cubic Hf3ZrPd4Cu4In4 in P-43m, no. 215 / PET-MAD-S 1.6 (machine-learned potential) / volume: 16.9 Å^3/atom
LuFe4Ge2 in P42/mnm / CHGNet 0.3.0 (machine-learned potential) / volume: 14.2 Å^3/atom
monoclinic ZrTi3Co2Ge2 in Pm, no. 6 / DFT (PBEsol) / volume: 15.1 Å^3/atom
tetragonal Rh2ZnGe in P4/mmm, no. 123 / DFT (PBEsol) / volume: 13.4 Å^3/atom
CaCu3SiGe3O12 in R-3 / MACE-MPA-0 (machine-learned potential) / volume: 9.6 Å^3/atom
monoclinic MgZnGaPN4 in Pc, no. 7 / HSE06 hybrid DFT / volume: 10.8 Å^3/atom
tetragonal LaAc in P4/mmm, no. 123 / DFT (PBEsol) / volume: 37.7 Å^3/atom
orthorhombic LaFeSi2 in Cmcm, no. 63 / DFT (PBEsol) / volume: 17.5 Å^3/atom
orthorhombic Cr3C in Pnma, no. 62 / r2SCAN+rVV10 / volume: 9.5 Å^3/atom
RbKMg2BiSb in Imm2 / DFT (PBEsol) / volume: 33.2 Å^3/atom
rhombohedral BiSbSeTe2 in R3m, no. 160 / PET-OMat-S+D3(BJ) (machine-learned potential) / volume: 30.9 Å^3/atom
hexagonal Ba4GaGe7 in P-6m2, no. 187 / r2SCAN meta-GGA / volume: 28.1 Å^3/atom
TaRh in P4/nmm / r2SCAN meta-GGA / volume: 16.0 Å^3/atom
trigonal YGa3Al2 in P-3m1, no. 164 / r2SCAN meta-GGA / volume: 18.5 Å^3/atom
PdPt3O2Cl4 in C2/m / r2SCAN meta-GGA / volume: 20.6 Å^3/atom
monoclinic FeSbSe in P2_1/c, no. 14 / SevenNet-l3i5 (machine-learned potential) / volume: 18.3 Å^3/atom
orthorhombic Ta7Ge in Fmmm, no. 69 / r2SCAN meta-GGA / volume: 17.8 Å^3/atom
triclinic AlPS3Se in P1, no. 1 / DFT (PBEsol) / volume: 22.9 Å^3/atom
Ti2WCo3Al2Ge in Pm / DFT (PBEsol) / volume: 13.4 Å^3/atom
tetragonal La2NiPtPd4B in I4mm, no. 107 / MACE-MPA-0 (machine-learned potential) / volume: 17.3 Å^3/atom
cubic PdBiTe in P2_13, no. 198 / DFT (PBEsol) / volume: 24.5 Å^3/atom
monoclinic Ag2GeS3 in Cc, no. 9 / r2SCAN+D3(BJ)-ATM / volume: 21.9 Å^3/atom; vs experimental value: Ag2GeS3 (Cmc21): volume 22.06 Å³/atom (diffraction)
orthorhombic Sc4InBiN2 in Amm2, no. 38 / PET-OMAD-S (machine-learned potential) / volume: 17.0 Å^3/atom
monoclinic Mg2La2N2SO in Pm, no. 6 / DFT (PBEsol) / volume: 18.3 Å^3/atom